Calculations on CeB6 (Pm-3m) (-0.5% axial strain in the [111] direction) with PBEsol+D3(BJ) yield a calculated bandgap of 0.00 eV.
Calculations on Ta3VO10 (Pm) with PBE+U yield a calculated direct band gap of 1.780 eV.
With LAK, we obtain for Sn3Si5 (Pm) a conduction-band effective mass of 0.23 m_e.
With PET-MAD-S 1.6 (machine-learned potential), we obtain for NaHgP (P63mc) a volume per atom of 25.4 Å³ per atom.
With DFT-PBE, we obtain for L12 Pt3Ni (Pm-3m) ((001) biaxial strain, ε = +1%) a DOS within ~0.4 eV of E_F of 1.473 states/eV per atom, a maximum local spin moment of 0.878 μ_B, a strain energy per atom of 2.427 meV/atom and an average in-plane stress (tensile positive) of 2.581 GPa.
Calculations on ordered Si0.5Ge0.5 (P3m1) with PET-MAD-S 1.6 (machine-learned potential) (remark: without LO-TO splitting) yield a maximum zone-center phonon frequency (no LO-TO splitting) of 482 cm-1. As measured, Si0.5Ge0.5 (diamond-type random alloy, Fd-3m) has a highest zone-centre phonon of 490 cm⁻¹ (film, 300 K, Raman scattering).
With DFT (r2SCAN), we obtain for CoAg (Cmmm) a DOS within ~0.2 eV of E_F of 0.611 states/eV per atom, an average band velocity magnitude at E_F of 4.790 10⁵ m/s, a degree of spin polarisation around E_F of -57.99 % and a maximum local spin moment of 2.077 μ_B.
Calculations on ordered Ga0.5Al0.5As0.5Sb0.5 (R3m) (P = 3 GPa) with PET-MAD-S 1.6 (machine-learned potential) yield a lowest zone-center optical phonon frequency (negative if imaginary) of 55.63 cm-1.
Calculations on Pd2PtCo3O6 (C2/m) (+0.75% biaxial strain in the (010) plane) with PET-OMAD-S (machine-learned potential) yield a strain energy per atom of 1.773 meV/atom and an average in-plane stress (tensile positive) of 3.690 GPa.
With SevenNet-0 (machine-learned potential), we obtain for LiMn2S4 (Fd-3m) (-0.75% uniaxial strain along [110]) a strain energy per atom of 0.152 meV/atom and a uniaxial tensile stress (negative in compression) of -0.374 GPa.
With DFT (LDA), we obtain for CoAl (R-3m) (spins alternating (11-20) planes) a magnetization M of 0.00 μB per atom.
Calculations on Cd4SbB3O10 (Cm) with DFT-PBE yield a directional harmonic mean hole mass ⟨1/m_h*⟩⁻¹ of 2.482 m_e.